Computed values

compound  symmetry  system  functional  remark  result  experiment
C49-Si2Ti  -  (001) facet, t_film = 8.9 Å  LDA  -  work function 4.71 eV  Si2Ti (Fddd): work function = 3.95 eV
tetragonal Al3IrNiRh  P4mm  -  PBE  -  volume 13.1 Å³/atom  -
tetragonal GaNi6Si  P4/mmm  platinum at the nickel position (Pt_Ni) (next to 8 Ni and 4 Si), 16.7% Pt doping  PBEsol  -  lattice constant a 3.565 Å; lattice constant c 7.168 Å; mean distance from the doped site to its 12 nearest neighbours 2.546 Å; change in volume per atom 6.690 %  -
hexagonal ClNTi2  P-6m2  -  PBE  -  density of states within about 0.4 eV of the Fermi level 0.597 states/eV per atom  -
hexagonal ordered Si0.5Sn0.5  P6_3mc  (10-10) facet, 3.7 Å layer with hydrogen surface passivation  HSE06@PBE  -  ionization energy 5.30 eV  -
InGaNAs  P3m1  (11-20) surface, 5.7 Å film  PBE+D3(BJ)  -  electron affinity 4.73 eV  -
tetragonal Al4Sr  I4/mmm  -  r2SCAN  -  lattice constant a 4.442 Å; lattice constant c 11.23 Å  a = 4.461, c = 11.209 Å
MoS6W2  -  free-standing 2D crystal  rSCAN  -  electron affinity 4.31 eV  -
rhombohedral Al5In2  R-3m  -  optB88-vdW  doubtful: it includes the strain energy of another functional's geometry  energy of formation 0.13 eV/atom  -
In3TeSeS  Cm  -  PET-MAD-S 1.6+D3(BJ) (machine-learned potential)  -  shear modulus (Hill average) 13.63 GPa; Young's modulus (Hill average) 34.57 GPa; Poisson's ratio (Hill average) 0.269  -
rhombohedral BiLi2NbO6  R-3  -  LDA  -  calculated widest gap near the Fermi level 1.636 eV; calculated gap between filled and empty levels 1.636 eV  -
trigonal HfSTe  P3m1  antimony at the tellurium position (Sb_Te), 1 out of 9  PBE+D3(BJ)  -  density of states within about 0.4 eV of the Fermi level 0.259 states/eV per atom  -
monoclinic ordered SnS0.6Se1.4  Cm  free-standing 2D crystal, N = 2 layers  PBE+D3(BJ)  -  hole mass (harmonic mean over directions) 0.327 m_e  -
tetragonal ordered Mg0.5Zn0.5O  P4/mmm  -  PBEsol  -  energy of mixing from ZnO and MgO in the Fm-3m structure -7.583 meV/atom; shear modulus (Hill average) 105.4 GPa; Young's modulus (Hill average) 264.0 GPa; Poisson's ratio (Hill average) 0.252; longitudinal speed of sound in a polycrystal 7.749 km/s; transverse speed of sound in a polycrystal 4.462 km/s  -
tetragonal BNi2  I4/mcm  neutral boron vacancy defect (Vac_B), in the nickel-rich limit, using a cell of 24 atoms  PBEsol  -  defect formation energy 0.44 eV  -
hexagonal BiPd  P6_3/mmc  (11-20) facet, t_film = 4.3 Å  PET-MAD-S 1.6 (machine-learned potential)  -  surface energy 0.64 J/m2  -
orthorhombic Bi2Se3  Pnma  free-standing 2D crystal, N = 2 layers  rVV10  -  cleavage energy 0.56 J/m2  -
hexagonal Ag3As  P6_3/mmc  neutral native arsenic interstitial (As_i), 24-atom simulation cell  r2SCAN  -  largest shift of a host atom 0.800 Å  -
trigonal FeI2  P-3m1  -  LDA (VWN)  not the ground state  net moment 1.33 μB/atom  -
rhombohedral CHfOSr  R3m  -  PBE  -  energy of formation -1.45 eV/atom  -
orthorhombic BaHfTe3  Pnma  -  PET-OMat-S (machine-learned potential)  -  volume 34.8 Å³/atom  -
cubic AlN  Fm-3m  carbon at the nitrogen position (C_N), 6.25% C doping  r2SCAN  doubtful  net spin moment of the cell 0.344 μB; largest spin moment on one atom 0.091 μB  -
4H-SZn  -  -  HSEsol  -  calculated band gap 3.12 eV  band gap = 3.85 eV (4H)
tetragonal Pb4Se5Sn  I4/mmm  -  SevenNet-l3i5 (machine-learned potential)  -  elastic constant C44 12.70 GPa; Poisson's ratio (Hill average) 0.298; longitudinal speed of sound in a polycrystal 3.143 km/s; transverse speed of sound in a polycrystal 1.687 km/s; elastic Debye temperature 181.2 K  -
gamma-GaSe  R3m  free-standing 2D crystal, thickness 1 layer  PBE+D3(BJ)  -  calculated band gap 2.04 eV  GaSe (R3m): band gap = 3.5 eV (film, doped, 1 layer, 77 K, Scanning tunnelling spectroscopy)
monoclinic ordered Ga0.25Al0.75As  P2/m  neutral aluminum-on-arsenic antisite defect (Al_As) (next to 5 Al and 1 Ga), 32-atom simulation cell  WC  -  density of states within about 0.4 eV of the Fermi level 0.316 states/eV per atom  -
hexagonal delafossite CuO2Sc  -  (11-20) facet, t_film = 4.8 Å  PBEsol  -  electron affinity 2.16 eV  -
rhombohedral ordered In0.6Al0.4P  R3m  (11-20) facet, t_film = 6.1 Å  PBE  -  electron affinity 4.72 eV  -
Mn  Fm-3m  (110) surface, 16.1 Å film  PBE  doubtful  mean distance to the nearest neighbour 2.393 Å; distance between the film's outermost nuclei 14.50 Å; shortest distance between two atoms 2.272 Å  -
orthorhombic BaCuO3Sr  Imm2  (010) facet, t_film = 4.0 Å  PBEsol  -  work function 3.20 eV  -
rhombohedral Ag2Cl6Re  R-3  free-standing 2D crystal, thickness 1 layer  r2SCAN  -  electron affinity 5.27 eV  -
Ga3AlAs4  Cm  (010) surface, 6.1 Å film  MACE-MPA-0 (machine-learned potential)  -  surface energy 0.60 J/m2  -